Computed values

PbSnO3 (lead metastannate) in I4/mcm, #140, +0.75% biaxial strain in the (001) plane | hybrid DFT (HSE06) | V/N: 13.6 Å^3/atom; vs experiment: unstrained PbSnO3 (Fd-3m): volume 15.39 Å³/atom (diffraction)
Au2LaLi2 in I4/mmm, #139 | DFT-PBEsol | V/N: 20.5 Å^3/atom
CuNi2Pd2 in Cmcm, #63 | EAM (force field) | V/N: 12.9 Å^3/atom
Ag5Li3 in P4/mmm, +0.5% biaxial strain in the (110) plane | DFT (r2SCAN) | V/N: 17.6 Å^3/atom
H2HfSe in R3m, #160 | DFT (r2SCAN) | V/N: 12.0 Å^3/atom
LuFeGe2 in Cmcm | DFT (r2SCAN) | V/N: 17.2 Å^3/atom
LaNi2B2C (lanthanum nickel borocarbide) in I4/mmm, #139 | DFT-PBEsol | V/N: 11.4 Å^3/atom
Bi3CsK in Fmmm, #69 | DFT-PBEsol | V/N: 42.7 Å^3/atom
ordered Ga0.75Al0.25P0.5Sb0.25As0.25 in P1, #1, at 2 GPa | DFT-PBEsol | V/N: 22.1 Å^3/atom
IrSr2 in Fm-3m, #225 | DFT (r2SCAN) | V/N: 31.4 Å^3/atom
Ga7Pt2Sc in I4/mmm, #139, +2.4% biaxial strain in the (110) plane | SevenNet-0 (machine-learned potential) | V/N: 18.0 Å^3/atom
C2GaTa3 in P63/mmc, #194 | DFT (r2SCAN) | V/N: 13.2 Å^3/atom
B2 barium oxide | DFT-PBEsol | V/N: 17.9 Å^3/atom
ordered Hg0.5Zn0.5Se0.5Te0.5 in Pmm2, #25 | DFT (r2SCAN) | V/N: 28.8 Å^3/atom
Be2S7Zn5 in R3m, #160, +2% biaxial strain in the (0001) plane | DFT-PBEsol | V/N: 18.3 Å^3/atom
In2Sc6SnZn6 in C2/m, #12 | SevenNet-l3i5 (machine-learned potential) | V/N: 19.3 Å^3/atom
Al2Se3 (aluminum selenide) in I41md, #109 | hybrid DFT (HSE06) | V/N: 27.9 Å^3/atom; vs experiment: Al2Se3 (Cc): volume 24.63 Å³/atom (diffraction)
ordered Cd0.5Hg0.5S0.25Se0.75 in P3m1, #156 | DFT-PBEsol | V/N: 27.8 Å^3/atom
AgAu8Sn2 in C2/m, #12 | DFT-PBEsol | V/N: 18.1 Å^3/atom
Rb2SiSb2 in Ibam, -0.5% biaxial strain in the (010) plane | hybrid DFT (HSE06) | V/N: 39.3 Å^3/atom
CuFO2 in C2221, #20, -2% biaxial strain in the (001) plane | vdW-DF-C09 | V/N: 9.9 Å^3/atom
ordered In0.5Al0.5P0.75Sb0.25 in R3m, #160 | PET-OMat-S (machine-learned potential) | V/N: 25.5 Å^3/atom
SeSn3Te2 in P-3m1, #164 | DFT (r2SCAN) | V/N: 30.5 Å^3/atom
CoRu7 in Fm-3m, #225 | PET-OMat-S (machine-learned potential) | V/N: 13.4 Å^3/atom